DFT results

With WC, we obtain for MgZn2Bi2 [P-3m1, #164] a DOS within ~0.2 eV of EF of 0.227 states/eV per atom. Calculations on a nanosheet of Nb2S3Te (uniaxially strained by +1.6% along a shortest lattice vector) with mBEEF yield a DOS within ~0.2 eV of EF of 0.693 states/eV per atom, a strain energy Es of 1.748 meV/atom and a uniaxial membrane stress (negative in compression) of 1.232 N/m. Calculations on LaPtInO6 [P312, #149] (keeping the LaPtAlO6 lattice) with rev-vdW-DF2 yield a theoretical band gap of 0.00 eV. Calculations on 2H-YCuO2 [P63/mmc] with PBEsol (remark: doubtful: two programs disagree under PBEsol) yield a k (193 nm) of 0.736. With r2SCAN, we obtain for NiNb2O6 [Cmmm, #65] (remark: not the ground state) a mh* (harmonic average over directions) of 2.573 m_e and a largest atomic spin magnetic moment of 1.655 μ_B. With PBEsol, we obtain for V2Pd3Pt3 [Pmmm, #47] a DOS within ~0.2 eV of EF of 0.849 states/eV per atom, a largest atomic spin magnetic moment of 0.434 μ_B and a spin polarisation near the Fermi level of 31.39 %. With r2SCAN, we obtain for Sc4FeCo3 [P4/mmm, #123] a spin polarisation near the Fermi level of -36.50 % and a largest atomic spin magnetic moment of 2.424 μ_B. Calculations on LiSeAsS [Cm, #8] (-0.5% equibiaxial strain in (100)) with SCAN (remark: doubtful) yield an electron effective mass m* of 0.11 m_e. With r2SCAN+D3(BJ)-ATM, we obtain for YRu [R-3m, #166] a DOS within ~0.2 eV of EF of 0.699 states/eV per atom, a mean Fermi speed of 5.586 10⁵ m/s and a total energy with respect to the CsCl structure type of 375.9 meV/atom. With PET-OMat-S (machine-learned potential), we obtain for MgPb3Sn2Te6 [P3m1, #156] a bulk modulus B0 of 39 GPa. Calculations on La4InGa3O12 [P-1, #2] with B1WC yield a theoretical band gap of 4.90 eV. With PBEsol, we obtain for FrKNaAs [P-3m1] an elastic stiffness c44 of 4.19 GPa, a Poisson's ratio (Voigt–Reuss–Hill average) of 0.191, a longitudinal sound speed in the polycrystalline material of 1.919 km s⁻¹, a speed of sound (shear waves, polycrystal) of 1.187 km s⁻¹ and an elastic Debye temperature θD of 114.8 K. With SevenNet-0 (machine-learned potential), we obtain for V4Mo3Mn [P4/mmm, #123] a V/N of 13.8 Å3/atom. Calculations on Al4B3P3As4 [R3m, #160] ([0001] axis strained uniaxially by +1.5%) with LDA yield a theoretical minimum vertical band gap of 0.551 eV. With HSE12, we obtain for SnGe2SiSe8 [P-4, #81] (-1% equibiaxial strain in (100)) a theoretical band gap of 3.00 eV. Calculations on TaAg [P4/nmm, #129] with WC (remark: doubtful: it includes the strain energy of another functional's geometry) yield a formation energy from the elements of 0.26 eV/atom. Calculations on UAu2Si2 [P4/nmm] with HISS (remark: not the ground state) yield a magnetization M of 0.45 μ_B/atom. Calculations on HgF [I4/mmm, #139] with rev-vdW-DF2 yield a V/N of 19.0 Å3/atom. Experimentally, HgF (I4/mmm) has a volume of 18.25 Å³/atom (diffraction). With r2SCAN+SOC, we obtain for Hf2TiRu [P4/mmm, #123] a DOS within ~0.2 eV of EF of 1.170 states/eV per atom. With r2SCAN, we obtain for Zn2TiTe4 [I-42m, #121] an electron effective mass m* of 0.44 m_e. Calculations on SC16 GaAs ([111] axis strained uniaxially by -1.5%) with GFN1-xTB (tight binding) yield a strain energy Es of 1.352 meV/atom and a uniaxial stress σ (positive in tension) of -1.254 GPa. With r2SCAN, we obtain for ZrTiIr4Cu2 [P4/mmm, #123] (at 8 GPa) a DOS within ~0.4 eV of EF of 0.689 states/eV per atom. Calculations on CaVNO2 [I4/mcm, #140] with HSE06 (remark: doubtful) yield a theoretical band gap of 0.38 eV. Calculations on YFeB [P4/nmm, #129] (+3% equibiaxial strain in (001)) with MACE-MPA-0 (machine-learned potential) yield a V/N of 16.8 Å3/atom.